DFT results

When silver vanadium iodide (AgVI$_{3}$) (space group R-3, No. 148) is calculated with r2SCAN meta-GGA, the bulk elastic modulus is 17 GPa. When AgCdAlTe3 (space group C2221) is calculated with r2SCAN+rVV10, the bulk elastic modulus is 47 GPa. When ThFeAl intermetallic (space group C2/m, No. 12) is calculated with r2SCAN meta-GGA, the bulk elastic modulus is 86 GPa. When tantalum cobalt silicide (TaCoSi) (space group Pnma, No. 62) is calculated with r2SCAN meta-GGA, the bulk elastic modulus is 253 GPa. We ran r2SCAN meta-GGA on ordered BeTe$_{0.75}$Se$_{0.25}$ (space group I-42m, No. 121) and found that its bulk elastic modulus is 64 GPa. When Fe4(PO4)3 (space group Cc) is calculated with r2SCAN+U, the bulk elastic modulus is 122 GPa. When lithium calcium protactinium fluoride (LiCaPaF$_{8}$) (space group I-4, No. 82) is calculated with r2SCAN meta-GGA, the bulk elastic modulus is 48 GPa. We ran r2SCAN meta-GGA on Al$_{4}$GeO$_{8}$ (space group C2/m, No. 12) and found that its bulk elastic modulus is 193 GPa. When MgCoGe$_{2}$O$_{6}$ (space group C2/c, No. 15) is calculated with r2SCAN+U, the bulk elastic modulus is 133 GPa. When Fe$_{2}$Co$_{3}$Al intermetallic (space group P-3m1, No. 164) is calculated with DFT (PBEsol), the bulk elastic modulus is 206 GPa. When Ca5Al9 (space group R-3m) is calculated with r2SCAN meta-GGA, the bulk elastic modulus is 53 GPa. When magnesium manganese germanide (MgMnGe) (space group P4/nmm, No. 129) is calculated with r2SCAN meta-GGA, the bulk elastic modulus is 68 GPa. When ordered CuIn$_{0.5}$Al$_{0.5}$Se$_{1.5}$S$_{0.5}$ (space group P1, No. 1) is calculated with r2SCAN meta-GGA, the bulk elastic modulus is 69 GPa. When ZnFe(CO3)2 (space group R-3) is calculated with r2SCAN+U, the bulk elastic modulus is 130 GPa. When AgMnAs$_{2}$O$_{7}$ (space group C2, No. 5) is calculated with r2SCAN+U, the bulk elastic modulus is 100 GPa. When SiI$_{2}$Cl (space group C2/m, No. 12) is calculated with r2SCAN meta-GGA, the bulk elastic modulus is 4 GPa. When scheelite-type rubidium periodate is calculated with r2SCAN meta-GGA, the bulk elastic modulus is 23 GPa. Experimentally, GeV4S8 (F-43m) has a bulk modulus of 105 GPa (give or take 4, at room temperature, by x-ray diffraction under pressure, on a powder). We ran r2SCAN meta-GGA on GeV4S8 (space group F-43m) and found that its bulk elastic modulus is 64 GPa. When cesium lithium antimonide (CsLi$_{2}$Sb) (space group Pmmn, No. 59) is calculated with r2SCAN+rVV10, the bulk elastic modulus is 18 GPa. We ran r2SCAN meta-GGA on Hf2TiC3 (space group Immm) and found that its bulk elastic modulus is 247 GPa. We ran r2SCAN meta-GGA on Mn$_{3}$Al intermetallic (space group I4/mmm, No. 139) and found that its bulk elastic modulus is 100 GPa. Measurements on BaS (Fm-3m) find a bulk modulus of 55.1 GPa (powder, isothermal, pressure derivative assumed 5.5, static compression). When rock-salt BaS (space group Fm-3m) is calculated with r2SCAN+rVV10, the bulk elastic modulus is 47 GPa. We ran r2SCAN meta-GGA on Ga2Al4O9 (space group P-3c1) and found that its bulk elastic modulus is 249 GPa. When barium pernitride (space group C2/c, No. 15) is calculated with r2SCAN meta-GGA, the bulk elastic modulus is 56 GPa.